{"compound": "rhombohedral FeLa2LiO6", "space_group": "R-3, rhombohedral", "method": "r²SCAN", "remark": "not the ground state", "formation energy [eV per atom]": -2.78}
{"compound": "monoclinic Sc4N2O3", "space_group": "C2/m, monoclinic", "method": "r²SCAN", "density [g/cm3]": 3.808, "average nearest-neighbour interatomic distance [Å]": 2.073, "unit-cell edge length a [Å]": 10.38, "lattice parameter b [Å]": 3.153, "c lattice constant [Å]": 8.040, "conventional unit cell angle β [degrees]": 122.0}
{"compound": "InO", "space_group": "I4/mmm", "system": "at 2 GPa", "method": "M06-HF", "calculated VBM–CBM gap [eV]": 7.94}
{"compound": "tetragonal CuKO", "space_group": "I4/mmm, tetragonal", "method": "HSE", "frequency of the lowest Γ-point optical mode (negative values denote imaginary frequencies) [cm⁻¹]": 63.24}
{"compound": "orthorhombic ZnCd2Mg2Se5", "space_group": "Imm2, orthorhombic", "method": "SevenNet-0 (machine-learned potential)", "remark": "without LO-TO splitting", "highest Γ-point phonon frequency [cm⁻¹]": 266}
{"compound": "rhombohedral SnLa2Te", "space_group": "R-3m, rhombohedral", "method": "v2-sregTM", "DOS near EF (about ±0.2 eV) [states/eV per atom]": 0.320, "Fermi-surface average of vF [10⁵ m/s]": 3.658}
{"compound": "antiperovskite PdCo3N", "method": "PBEsol+SOC", "DOS near EF (about ±0.2 eV) [states/eV per atom]": 1.064, "highest spin moment of any atom [μ_B]": 1.566, "maximum on-site orbital magnetic moment (absolute value) [μ_B]": 0.083, "observed": "PdCo3N (Pm-3m): ordered moment = 1.2 μB (film, for Co, magnetometry)"}
{"compound": "fct iron platinum", "system": "uniaxial [100] strain of +2%", "method": "r²SCAN", "net spin moment [Bohr magnetons per atom]": 1.81, "observed": "unstrained FePt (P4/mmm): net moment = 1.7 μB/atom"}
{"compound": "tetragonal barium zirconium oxide", "space_group": "I4/mcm, tetragonal", "system": "+1.5% equibiaxial strain in (001)", "method": "GGA-PBEsol", "remark": "without LO-TO splitting", "highest Γ-point phonon frequency [cm⁻¹]": 778, "observed": "unstrained BaZrO3 (cubic perovskite, Pm-3m): highest zone-centre phonon = 516 cm⁻¹ (single crystal, infrared reflectivity with Kramers-Kronig analysis)"}
{"compound": "tetragonal GaAl4Pt", "space_group": "P4/mmm, tetragonal", "method": "GGA-PBEsol", "(ρλ)_ab [10⁻¹⁶ Ω m²]": 13.95, "ρ × λ parallel to the c axis [10⁻¹⁶ Ω m²]": 18.99, "Poisson's ratio (Voigt–Reuss–Hill average)": 0.309, "polycrystalline longitudinal sound velocity [km/s]": 5.250, "transverse wave speed cT in a polycrystalline solid [km/s]": 2.758, "ΘD (elastic) [K]": 353.1}
{"compound": "CaY2S3O", "space_group": "Cm", "method": "r2SCAN+D3(BJ)-ATM", "remark": "doubtful: it includes the strain energy of another functional's geometry", "formation energy [eV per atom]": -2.77}
{"compound": "monoclinic chromium gallium carbide", "space_group": "C2/m, monoclinic", "method": "GGA-PBEsol", "remark": "doubtful: it relaxed to a cell whose proportions differ from the given one's by over 8%", "net spin moment [Bohr magnetons per atom]": 0.38}
{"compound": "CsMg4PAs2", "space_group": "P4/mmm", "system": "at 3 GPa", "method": "HISS", "frequency of the lowest Γ-point optical mode (negative values denote imaginary frequencies) [cm⁻¹]": 58.38}
{"compound": "tetragonal InLaAlSr", "space_group": "P4mm, tetragonal", "method": "PET-MAD-S 1.6 (machine-learned potential)", "mean atomic volume [Å3/atom]": 30.7}
{"compound": "Pd3Se2", "space_group": "R32", "system": "at 2.5 GPa", "method": "MACE-MPA-0 (machine-learned potential)", "frequency of the lowest Γ-point optical mode (negative values denote imaginary frequencies) [cm⁻¹]": 89.00}
{"compound": "trigonal In2NSb", "space_group": "P3m1, trigonal", "system": "fixed In2NAs cell", "method": "GGA-PBEsol", "DOS near EF (about ±0.4 eV) [states/eV per atom]": 0.306}
{"compound": "wurtzite aluminium nitride", "space_group": "P6_3mc, hexagonal", "system": "(10-10) in-plane biaxial strain of -3.6%, no out-of-plane cell relaxation", "method": "HSE06+BSE", "BSE refractive index at 589 nm": 2.190, "observed": "unstrained AlN (P63mc): refractive index = 2.15 (infrared)"}
{"compound": "Zr4FePd", "space_group": "P4/mmm", "method": "SevenNet-l3i5 (machine-learned potential)", "second-order elastic constant C44 [GPa]": 21.34, "Poisson's ratio (Voigt–Reuss–Hill average)": 0.413, "polycrystalline longitudinal sound velocity [km/s]": 4.566, "transverse wave speed cT in a polycrystalline solid [km/s]": 1.756, "ΘD (elastic) [K]": 220.8}
{"compound": "AuCu", "space_group": "P-6m2", "method": "HSE03", "DOS near EF (about ±0.2 eV) [states/eV per atom]": 0.241, "Fermi-surface average of vF [10⁵ m/s]": 13.37}
{"compound": "orthorhombic ZnPb3STeSe2", "space_group": "Amm2, orthorhombic", "method": "LDA (VWN)", "remark": "doubtful: it includes the strain energy of another functional's geometry", "ΔE_mix vs. Amm2 Pb3ZnSTe3 and Amm2 Pb3ZnSSe3 [meV/atom]": 36.29}
{"compound": "Mg2ScTaO6", "space_group": "R3", "system": "-0.75% biaxial strain in the (0001) plane", "method": "HSE", "calculated VBM–CBM gap [eV]": 6.10}
{"compound": "monoclinic GaIn2ScN4", "space_group": "C2/m, monoclinic", "method": "r²SCAN", "frequency of the lowest Γ-point optical mode (negative values denote imaginary frequencies) [cm⁻¹]": 90.56, "average ε∞": 8.620, "static refractive index n(0) averaged over directions": 2.936}
{"compound": "orthorhombic K4FrBr5", "space_group": "Immm, orthorhombic", "system": "uniaxial [010] strain of +1.2%", "method": "PET-MAD-S 1.6+D3(BJ) (machine-learned potential)", "mean atomic volume [Å3/atom]": 39.0}
{"compound": "rhombohedral AlGa4P3As2", "space_group": "R3m, rhombohedral", "system": "+3% equibiaxial strain in (10-10)", "method": "GGA-PBEsol", "ΔE vs. the undeformed cell [meV/atom]": 18.57, "direction-averaged in-plane stress σip (positive for tension) [GPa]": 4.505}